DFT results

We ran the RPA on the volume (on r2SCAN's orbitals) on elpasolite Cs2LiYBr6 and found that its RPA atomic volume is 32.71 Å³ per atom.
Experimentally, LiNbO3 (R-3c) has a volume of 10.29 Å³/atom (diffraction). We ran the RPA on the volume (on r2SCAN's orbitals) on paraelectric LiNbO3 and found that its RPA atomic volume is 10.57 Å³ per atom.
We ran the RPA on the volume (on r2SCAN's orbitals) on V2Ni9Cu [P4/mmm] and found that its RPA atomic volume is 11.24 Å³ per atom.
When Cs2LiBr3 [Cmcm] is calculated with the RPA on the volume (on r2SCAN's orbitals), the RPA atomic volume is 35.03 Å³ per atom.
When Th4BS3 [Cmmm] is calculated with the RPA on the volume (on r2SCAN's orbitals), the RPA atomic volume is 23.04 Å³ per atom.
When HfTaB2 [Amm2] is calculated with the RPA on the volume (on r2SCAN's orbitals), the RPA atomic volume is 11.92 Å³ per atom.
Experiment gives ZrSi (Cmcm) a volume of 17.49 Å³/atom (diffraction). We ran the RPA on the volume (on r2SCAN's orbitals) on beta-ZrSi and found that its RPA atomic volume is 17.48 Å³ per atom.
When Li5AlH8 [Cmmm] is calculated with the RPA on the volume (on r2SCAN's orbitals), the RPA atomic volume is 8.91 Å³ per atom.